Simulation summary

[rSCAN] MnFeCo2Ni4 (space group Pmm2), +1% uniaxial strain along [001]: net moment = 1.54 μB/atom
[DFT-PBE] c-boron nitride, +1% equibiaxial strain in (001): density = 3.405 g/cm³, mean distance to the nearest neighbour = 1.578 Å, shortest distance from B to its first shell of neighbours = 1.578 Å, longest distance from B to its first shell of neighbours = 1.578 Å, strain normal to the (001) plane = -0.438 %; vs measured: unstrained BN (zincblende, F-43m): density 3.45 g/cm³ (298 K)
[rev-vdW-DF2] tetradymite-type Sb2SeTe2 (space group R-3m), +0.75% uniaxial strain along [11-20]: volume = 30.9 Å³/atom; vs measured: unstrained Sb2SeTe2 (R-3m): volume 30.32 Å³/atom (302 K, diffraction)
[mBJ] KLaHf2O6 (space group Fm-3m) (remark: doubtful): hole mass (harmonic mean over directions) = 1.665 m_e
[DFT (LDA)] 2H-tin(IV) sulfide, -0.8% equibiaxial strain in (0001): volume = 21.6 Å³/atom
[RPBE] hexagonal close-packed nickel (remark: doubtful): mean Fermi velocity = 1.877 10⁵ m/s
[DFT-PBEsol] ilmenite-type ZnSnO3 (space group R-3), +3% biaxial strain in the (0001) plane, other dimensions held: lowest optical phonon at the zone centre (negative if imaginary) = 88.50 cm⁻¹
[CHGNet 0.3.0 (machine-learned potential)] TaNb2P3 (space group I4/mmm), at 12 GPa: volume = 15.0 Å³/atom
[optB88-vdW] MnCoNi6 (space group P4/mmm), +1.6% biaxial strain in the (001) plane: net moment = 1.10 μB/atom
[DFT-r2SCAN] vanadium(IV) selenide, two-dimensional (2D) nanosheet: mean distance to the nearest neighbour = 2.499 Å, height between the outermost atoms = 3.068 Å, lattice constant a = 3.416 Å, mean distance from the V site to its 6 nearest neighbours = 2.499 Å
[DFT-PBE] vacancy-ordered double perovskite cesium hexachlorostannate(IV), with the lattice vectors of Tl2SnCl6 (remark: doubtful): hole mass (harmonic mean over directions) = 1.614 m_e
[DFT-PBE] MnB2 (space group P6/mmm) (remark: not the ground state): net moment = 0.58 μB/atom; vs measured: saturation moment per atom 0.0833 μB (AlB2 type, bulk magnetic measurements)